Simulation summary

We ran optB88-vdW on rock-salt SrSe [Fm-3m] (+1.5% biaxial strain in the (001) plane) and found that its mean atomic volume is 32 Å³ per atom. In the lab, unstrained SrSe (Fm-3m) shows a volume of 30.23 Å³/atom (diffraction).
When CaGeN2 [#166] is calculated with BLYP (remark: doubtful: the cell is unstable against strain in DFT), the bulk modulus K is 57 GPa.
When rock-salt yttrium monosulphide [#225] (-1.6% biaxial strain parallel to (001)) is calculated with DFT (PBEsol), the ρ_ph(300 K) in the ab plane is 15.89 μΩ-cm, the c-axis resistivity due to electron-phonon scattering at 300 K is 19.43 μΩ-cm, the total EPC strength λ is 0.568 and the mean free path of electrons at 300 K is 5.786 nm.
We ran PET-OMAD-S (machine-learned potential) on RhPd3 [#221] and found that its mean atomic volume is 14 Å³ per atom.